[r²SCAN] tetragonal MgZnSi₂N₄ (I4̄, tetragonal): average κ_L at 300 K = 39.87 W/(m K), lattice thermal conductivity κ_⊥ (normal to c) at 300 K = 40.78 W/(m K), lattice thermal conductivity in the c direction at 300 K = 38.06 W/(m K), directionally averaged lattice thermal conductivity at 300 K without isotope scattering = 42.27 W/(m K)
[PET-MAD-S 1.6 (machine-learned potential)] orthorhombic MgZnO₂ (Pmc2₁, orthorhombic): average κ_L at 300 K = 32.50 W/(m K), directionally averaged lattice thermal conductivity at 300 K without isotope scattering = 34.91 W/(m K)
[PET-MAD-S 1.6 (machine-learned potential)] Al2AsSb (P3m1), -2.4% biaxial strain in the (10-10) plane: average κ_L at 300 K = 35.69 W/(m K), lattice thermal conductivity κ_⊥ (normal to c) at 300 K = 38.37 W/(m K), lattice thermal conductivity in the c direction at 300 K = 30.35 W/(m K), directionally averaged lattice thermal conductivity at 300 K without isotope scattering = 36.33 W/(m K)
[PET-MAD-S 1.6 (machine-learned potential)] perovskite KMgF₃ (Pm3̄m, cubic), sheared by +1.12% between the [001] and [110] axes: average κ_L at 300 K = 7.908 W/(m K), directionally averaged lattice thermal conductivity at 300 K without isotope scattering = 7.983 W/(m K); vs observed: unstrained KMgF3 (Pm-3m): thermal conductivity 10 W/(m K) (295 K)
[PET-OMat-S (machine-learned potential)] tetragonal MgZn₂O₃ (I4̄m2, tetragonal), 4 GPa: average κ_L at 300 K = 34.37 W/(m K), lattice thermal conductivity κ_⊥ (normal to c) at 300 K = 38.11 W/(m K), directionally averaged lattice thermal conductivity at 300 K without isotope scattering = 37.24 W/(m K)
[PET-OMat-S+D3(BJ) (machine-learned potential)] GaAl2P3 (Imm2), -1% uniaxial strain along [100]: average κ_L at 300 K = 41.03 W/(m K), directionally averaged lattice thermal conductivity at 300 K without isotope scattering = 41.96 W/(m K)
[r²SCAN] cubic LiNbIrGa (F4̄3m, cubic): average κ_L at 300 K = 20.17 W/(m K), directionally averaged lattice thermal conductivity at 300 K without isotope scattering = 20.81 W/(m K)
[GGA-PBEsol] rhombohedral LiYSe₂ (R3̄m, rhombohedral) (remark: doubtful): average κ_L at 300 K = 2.413 W/(m K), lattice thermal conductivity κ_⊥ (normal to c) at 300 K = 3.010 W/(m K), directionally averaged lattice thermal conductivity at 300 K without isotope scattering = 2.446 W/(m K)
[GGA-PBEsol] zinc-blende GaSb, (001) biaxial strain, ε = +1%: average κ_L at 300 K = 30.39 W/(m K), lattice thermal conductivity κ_⊥ (normal to c) at 300 K = 30.48 W/(m K), lattice thermal conductivity in the c direction at 300 K = 30.21 W/(m K), directionally averaged lattice thermal conductivity at 300 K without isotope scattering = 31.14 W/(m K); vs observed: unstrained GaSb (F-43m): thermal conductivity 32 W/(m K); unstrained GaSb (zincblende, F-43m): thermal conductivity 0.35 W/(cm K) (300 K)
[PET-OMAD-S+D3(BJ) (machine-learned potential)] tetragonal Al₂BAs₃ (I4̄m2, tetragonal), (001) biaxial strain, ε = +0.75%: average κ_L at 300 K = 37.98 W/(m K), lattice thermal conductivity κ_⊥ (normal to c) at 300 K = 44.72 W/(m K), directionally averaged lattice thermal conductivity at 300 K without isotope scattering = 38.35 W/(m K)
[PET-OMAD-S (machine-learned potential)] CuAu-type AgInS₂: average κ_L at 300 K = 1.905 W/(m K), lattice thermal conductivity κ_⊥ (normal to c) at 300 K = 2.119 W/(m K), lattice thermal conductivity in the c direction at 300 K = 1.477 W/(m K), directionally averaged lattice thermal conductivity at 300 K without isotope scattering = 1.911 W/(m K)
[PET-OMat-S (machine-learned potential)] defect chalcopyrite ZnIn₂Te₄: average κ_L at 300 K = 2.752 W/(m K), lattice thermal conductivity κ_⊥ (normal to c) at 300 K = 2.649 W/(m K), lattice thermal conductivity in the c direction at 300 K = 2.959 W/(m K), directionally averaged lattice thermal conductivity at 300 K without isotope scattering = 2.782 W/(m K); vs observed: thermal conductivity 2.1 W/(m K) (300 K)
[PET-MAD-S 1.6 (machine-learned potential)] zinc-blende ZnS (F4̄3m, cubic): average κ_L at 300 K = 43.66 W/(m K), directionally averaged lattice thermal conductivity at 300 K without isotope scattering = 50.29 W/(m K); vs observed: thermal conductivity 27 W/(m K) (cubic, single crystal, undoped)
[PET-MAD-S 1.6+D3(BJ) (machine-learned potential)] tetragonal Rb₂PdCl₄ (P4/mmm, tetragonal): average κ_L at 300 K = 0.933 W/(m K), lattice thermal conductivity κ_⊥ (normal to c) at 300 K = 0.912 W/(m K), lattice thermal conductivity in the c direction at 300 K = 0.974 W/(m K), directionally averaged lattice thermal conductivity at 300 K without isotope scattering = 0.936 W/(m K)
[r²SCAN] trigonal Mg₃ZnO₄ (P3m1, trigonal), (0001) biaxial strain, ε = +0.75%: average κ_L at 300 K = 40.60 W/(m K), lattice thermal conductivity κ_⊥ (normal to c) at 300 K = 50.24 W/(m K), lattice thermal conductivity in the c direction at 300 K = 21.34 W/(m K), directionally averaged lattice thermal conductivity at 300 K without isotope scattering = 44.04 W/(m K)
[PET-OMat-S (machine-learned potential)] tetragonal Ga₄NP₂As (P4̄m2, tetragonal): average κ_L at 300 K = 15.98 W/(m K), lattice thermal conductivity κ_⊥ (normal to c) at 300 K = 17.23 W/(m K), lattice thermal conductivity in the c direction at 300 K = 13.49 W/(m K), directionally averaged lattice thermal conductivity at 300 K without isotope scattering = 16.24 W/(m K)